DFT results

According to GGA-PBEsol, Cu3Ge (Pm-3m) has a volume per atom of 12 Å³ per atom. According to PBEsol+SOC, MnAl$_4$ (I4/m, #87) has a theoretical bandgap of 0.0 eV. At the r2SCAN+rVV10 level, Mo substituting for Pd in PdNiGe (P4/nmm) (12.5% Mo) shows a density of states within about 0.4 eV of the Fermi energy of 0.373 states/eV per atom. According to GGA-PBEsol, Ba$_6$SeS$_4$ (C2/m, #12) has an energy relative to the composition-weighted average of Ba$_6$S$_5$ and Ba$_6$Se$_5$ in their C2/m forms of 3.015 meV per atom. At the MS0 level, an isolated sheet of SrBi$_2$O$_4$ (R-3m, #166) (2 layers) shows an E$_{vac}$ − E$_{VBM}$ of 4.6 eV. According to PBEsol+U, neutral interstitial Cu in SrGeF$_6$ (R-3, #148) (32-atom cell) has a theoretical max. energy gap near E$_F$ of 2.353 eV and a theoretical occupied-unoccupied gap of 1.199 eV. According to HSE, CsCuBr$_3$(1 0 0) (I4/mmm, #139) (14.6 Å film) has a theoretical bandgap of 0.7 eV. As measured, bulk CsCuBr3 (orthorhombic, face-sharing octahedral dimers, C2221) has a band gap of 1.8 eV (powder, 300 K, diffuse reflectance UV-Vis). At the r²SCAN level, half-Heusler TaCoSn(1 1 0) (F-43m, #216) (8.3 Å film) shows an E$_{vac}$ − E$_{VBM}$ of 4.4 eV. At the optB86b-vdW level, BaLa$_2$O$_4$ (Fd-3m, #227) shows a theoretical max. energy gap near E$_F$ of 3.474 eV and a theoretical occupied-unoccupied gap of 3.474 eV. At the r²SCAN level, NbCrN (P4/nmm) shows a density of states within about 0.4 eV of the Fermi energy of 0.366 states/eV per atom. According to r²SCAN, neutral interstitial B in La$_2$Rh$_3$Ge (R-3m, #166) (24-atom cell, from the pure elements) has an E$_f$ of 1.8 eV. According to r²SCAN, O substituting for N in Ga$_4$NAs$_2$Sb (I-4, #82) (1 in 4) has a unit cell dimension a of 5.555 Å, a c-axis length of 10.80 Å, a ⟨d$_{NN}$⟩ (dopant site, 4-fold coordination) of 2.100 Å and a volumetric strain based on volume per atom of 0.875 %.